Simulation summary

| Formula | Symmetry | Case | Functional | Remark | Computed lowest direct band-gap energy E_dir [eV] | observed |
|---|---|---|---|---|---|---|
| Ge2Y2Te5 | P-3m1 | -1.5% biaxial strain in the (0001) plane | HSE06@PBE | - | 1.415 | - |
| β-Si₃N₄ | - | [0001]–[112̄0] shear strain: +2.25% | GFN1-xTB (tight binding) | - | 5.195 | unstrained Si3N4 (cubic spinel, Fd-3m): band gap = 4.8 eV (powder, soft X-ray absorption and emission spectroscopy) |
| zinc-blende AlSb | - | - | GGA-PBEsol | - | 1.447 | smallest direct gap = 2.39 eV (zincblende, 0 K) |
| monoclinic CdZn₃S₃Se | Cm | - | LDA | - | 1.213 | - |
| orthorhombic BaSrTi₂O₆ | Amm2 | biaxial ε∥ = +3%, (001) plane | r²SCAN | - | 2.732 | BaSrTi2O6 (alloy, Pm-3m): smallest direct gap = 3.96 eV (film, optical transmittance) |
| orthorhombic CdAl₂O₄ | Pnma | - | GGA-PBE | - | 2.409 | - |
| monoclinic SnSi₃Ge₄ | Cm | biaxial ε∥ = +1.6%, (001) plane | GFN1-xTB (tight binding) | doubtful: the gap is so narrow that the bands may be crossed or inverted | 0.134 | - |
| TiAsCl | P3m1 | +1% biaxial strain in the (0001) plane, other dimensions held | GW (G0W0 from PBEsol) | - | 1.344 | - |
| SnS2 | - | sheet | HSE03 | - | 2.454 | - |
| GeSi2O6 | C222 | at 3 GPa | GLLB-SC | - | 8.249 | - |
| rhombohedral KLiNb₂O₆ | R3m | biaxial ε∥ = +0.8%, (0001) plane | r²SCAN | - | 2.519 | - |
| monoclinic Bi₄PO₄Cl | C2/m | - | PBE+D3 | - | 0.264 | - |
| hexagonal SiGe | P6̄m2 | biaxial ε∥ = -1.5%, (101̄0) plane | GFN1-xTB (tight binding) | doubtful: the gap is so narrow that the bands may be crossed or inverted | 0.975 | - |
| cubic Si₅Ge₃ | P4̄3m | biaxial ε∥ = -2%, (110) plane | B3LYP | - | 1.376 | - |
| YSc2In3N6 | C2/m | - | HSE06 | - | 1.506 | - |
| Pb7SSe3Te3 | Cm | +4.5% shear strain between [100] and [010] | r²SCAN | doubtful: the cells may differ in a second way, such as a distortion that only some of them made, so their differences needn't come from the stated change | 0.856 | - |